Calculated properties

| Crystal | Space group | Case | Method | Remark | Result | experiment |
|---|---|---|---|---|---|---|
| Zn2MgS3 | #119 | - | SevenNet-0+D3(BJ) (machine-learned potential) | - | volume 20 Å³/atom | - |
| Ni7Ti2 | #12 | - | PBEsol+SOC | - | density of states within about 0.2 eV of the Fermi level 0.978 states/eV per atom | - |
| cubic NiRbF3 | - | - | DFT-r2SCAN | - | density 4.995 g/cm³; mean distance to the nearest neighbour 2.198 Å; lattice constant a 4.059 Å; mean distance from the Rb site to its 12 nearest neighbours 2.870 Å | a = 4.074 Å; NiRbF3 (6H, P63/mmc): density = 4.742 g/cm³ (single crystal, X-ray density, X-ray diffraction) |
| orthorhombic tridymite (SiO2) | C2221 | +2.4% biaxial strain in the (010) plane | DFT-PBEsol | - | energy relative to the unstrained cell 1.453 meV/atom; mean in-plane stress, positive in tension 0.794 GPa | - |
| WAl2O6 | #162 | - | DFT-HSE06 | - | volume 9 Å³/atom | - |
| Cu3NO3Se | R3c | - | vdW-DF-cx | - | calculated band gap 0.5 eV | - |
| Rb2SeCl4Br2 | #139 | - | DFT-HSE06 | - | calculated smallest direct gap 3.275 eV; hole mass (harmonic mean over directions) 1.481 m_e | - |
| hexagonal FeGe | #191 | -3% uniaxial strain parallel to [0001] | r2SCAN-L | - | density of states within about 0.2 eV of the Fermi level 0.799 states/eV per atom; spin polarisation near the Fermi level -24.23 %; largest spin moment on one atom 1.553 μB | unstrained FeGe (hexagonal, P6/mmm): ordered moment = 1.7 μB (for Fe, neutron diffraction) |
| SrCaIr3Rh | R3m | - | PET-OMat-S (machine-learned potential) | - | volume 19 Å³/atom | - |
| H6InGaN2F6 | Cm | -2% biaxial strain in the (001) plane | DFT-r2SCAN | - | volume 10 Å³/atom | - |
| NbTi5 | #38 | - | PET-OMat-S (machine-learned potential) | - | volume 18 Å³/atom | - |
| AgCuPt2Mn4 | #21 | - | DFT-HSE06 | doubtful: the result may have an error that comes from the set-up or the analysis | net moment 0.0 μB/atom | - |
| Cs2MnCl5Br | I4mm | spins 120° spiral | PBEsol+U | - | net moment 0.0 μB/atom | - |
| AlW2C | #194 | [11-20], [0001] shear strain component = +2.25% | DFT-r2SCAN | - | mean distance to the nearest neighbour 2.272 Å; shortest distance from Al to its first shell of neighbours 2.741 Å; longest distance from Al to its first shell of neighbours 2.983 Å | - |
| Ni2Co2Hf3Si5 | #25 | - | DFT-HSE06 | - | calculated band gap 0.0 eV | - |
| AlRe4W | #216 | - | DFT-PBEsol | - | Poisson's ratio (Hill average) 0.407; longitudinal speed of sound in a polycrystal 4.696 km/s; transverse speed of sound in a polycrystal 1.863 km/s; elastic Debye temperature 251.5 K | - |
| Li3Mg4Ge | #166 | - | DFT-PBEsol | - | density of states within about 0.2 eV of the Fermi level 0.356 states/eV per atom | - |
| PdW | #129 | - | rev-vdW-DF2 | - | calculated band gap 0.0 eV | - |
| AlCuSSe | #24 | - | DFT-HSE06 | - | longest distance from Cu to its first shell of neighbours 2.449 Å | - |
| TaPd3 | Pmmn | - | DFT-HSE06 | without LO-TO splitting | top optical phonon 230 cm-1 | - |
| BaSrZn2Sn2 | P-3m1 | -2.4% biaxial strain in the (0001) plane | DFT-r2SCAN | - | volume 29 Å³/atom | - |
| TaRb2FrTe4 | #121 | ordered variant in I222 | PET-MAD-S 1.6 (machine-learned potential) | - | volume 46 Å³/atom | - |
| CdHgBeTe3 | I4mm | at 1 GPa | DFT-HSE06 | - | calculated band gap 0.0 eV | - |
| chalcopyrite CdGeP2 | - | +2.4% biaxial strain in (110), no Poisson relaxation | DFT-r2SCAN | - | median energy of the optical transitions 3.824 eV; energy relative to the unstrained cell 13.11 meV/atom; mean in-plane stress, positive in tension 3.787 GPa | - |